Q: What does r2SCAN give for ReIr2 [I41/amd] (along: 0 0 1)?
A: The ideal tensile strength along the c axis is 35.6 GPa and the strain at ultimate tensile strength (UTS) is 32 %.

Q: What does r2SCAN give for the (112) surface of Ca2CuNiN2 [P42/mnm]?
A: The workfunction is 3.21 eV.

Task: estimate the r2SCAN result for o-phosphorus pentoxide.
Answer: bulk modulus B 43 GPa
Experiment gives P2O5 (amorphous) a bulk modulus of 24.8 GPa (293 K).

Q: What does r2SCAN give for the (110) surface of Be3SiB2 [I-42d]?
A: The surface energy is 1.88 J m-2.

Q: What does r²SCAN+rVV10 give for Zr3Se5 [Cmc21]?
A: The volume per atom is 24.1 A^3/atom.

Task: estimate the r²SCAN+rVV10 result for pilsenite (Bi$_4$Te$_3$) [R$\bar{3}$m, #166].
Answer: calculated band-gap energy 0.00 eV

Q: What does r²SCAN+U+rVV10 give for SnV2O5 [P21/c]?
A: The calculated band-gap energy is 1.21 eV.

Q: What does r²SCAN+rVV10 give for Ge$_2$WO$_7$ [P$\bar{1}$, #2]?
A: The mass per unit volume is 6.61 g/cc, the energy above the convex hull of competing phases is 32 meV/atom and the cohesive energy E$_c$ is 5.69 eV/atom.

Q: What does r2SCAN give for SrMnGe [P4/nmm, #129]?
A: The heat of formation is -0.49 eV/atom.

Task: estimate the r²SCAN+rVV10 result for Fe$_2$NiPdAl$_4$ [P4/mmm, #123].
Answer: energy above the convex hull of competing phases 33 meV/atom

Q: What does PBEsol give for FePtSi2 [Pmc21]?
A: The volume per atom is 12.9 A^3/atom.

Task: estimate the r2SCAN result for YGeO$_3$ [P$\bar{3}$1m, #162].
Answer: volume per atom 16.0 A^3/atom

Task: estimate the PBEsol result for Co$_3$Ni [P6$_3$/mmc, #194].
Answer: heat of formation -0.03 eV/atom

Q: What does r²SCAN+rVV10 give for GeSbAsSe5 [P21/c]?
A: The heat of formation is -0.24 eV/atom.

Task: estimate the r²SCAN+rVV10 result for LaRuF$_7$ [P2$_1$/c, #14].
Answer: net magnetic moment μ 0.00 μB/atom

Task: estimate the r2SCAN result for W$_2$MnB$_2$ [Cmmm, #65].
Answer: mass per unit volume 13.66 g/cc, energy above the convex hull of competing phases 80 meV/atom, cohesive energy E$_c$ 6.66 eV/atom and DOS at the Fermi level 0.24 per eV per atom

Task: estimate the the RPA on the volume (on r²SCAN's orbitals) result for KNb$_4$O$_5$F [P4/mmm, #123].
Answer: RPA equilibrium volume 13.14 A^3/atom
In the lab, KNb4O5F (P4/mmm) shows a volume of 13.15 Å³/atom (diffraction).

Q: What does r2SCAN give for Co3Cd3In4 [R-3m]?
A: The volume per atom is 20.4 A^3/atom.

Task: estimate the r²SCAN+U result for AlRuVO$_5$ [P2$_1$/c, #14].
Answer: heat of formation -2.30 eV/atom

Q: What does r²SCAN+rVV10 give for CrTi$_2$O$_7$ [P$\bar{3}$, #147]?
A: The net magnetic moment μ is 0.00 μB/atom.

Q: What does r²SCAN+rVV10 give for YBe[BO$_3$(OH)](OH) [P2$_1$, #4]?
A: The volume per atom is 8.2 A^3/atom.

Q: What does r²SCAN+rVV10 give for Rb2SrMn4P4 [Amm2]?
A: The heat of formation is -0.79 eV/atom.

Q: What does r2SCAN give for SnGe$_2$ [C2/m, #12]?
A: The volume per atom is 26.7 A^3/atom.

Q: What does r2SCAN give for Mn$_3$RhH [P$\bar{4}$m2, #115]?
A: The maximum on-site magnetic moment is 3.41 μ_B, the μ$_{0M}$ is 0.00 T, the Fermi-level spin polarization magnitude is 0.00 % and the energy of the lowest non-ferromagnetic order relative to the ferromagnetic state is -303 meV per magnetic atom.

Task: estimate the r2SCAN result for Cu4WO5 [C2/m].
Answer: mass per unit volume 6.65 g/cc, energy above the convex hull of competing phases 105 meV/atom and cohesive energy E$_c$ 4.90 eV/atom

Task: estimate the r2SCAN result for YVCo$_3$ [Pmmn, #59].
Answer: volume per atom 15.4 A^3/atom

Task: estimate the r2SCAN result for TiNb$_3$C$_4$ [Cmmm, #65].
Answer: net magnetic moment μ 0.00 μB/atom

Task: estimate the r2SCAN result for the LiFeCo$_2$ (112) surface [P4/mmm, #123].
Answer: surface energy 1.38 J m-2

Q: What does r²SCAN+rVV10 give for BiFeMoSbO7 [Cc]?
A: The net magnetic moment μ is 0.00 μB/atom.

Task: estimate the r2SCAN result for the Ti$_2$VGa (111) surface [F$\bar{4}$3m, #216].
Answer: surface energy 1.89 J m-2

Q: What does r²SCAN+rVV10 give for Sc$_2$Be$_3$C$_3$ [P6$_3$/mmc, #194]?
A: The mass per unit volume is 3.33 g/cc, the energy above the convex hull of competing phases is -41 meV/atom and the cohesive energy E$_c$ is 5.92 eV/atom.

Q: What does r2SCAN give for the InAl$_4$N$_5$ (130) surface [I$\bar{4}$, #82]?
A: The surface energy is 2.81 J m-2.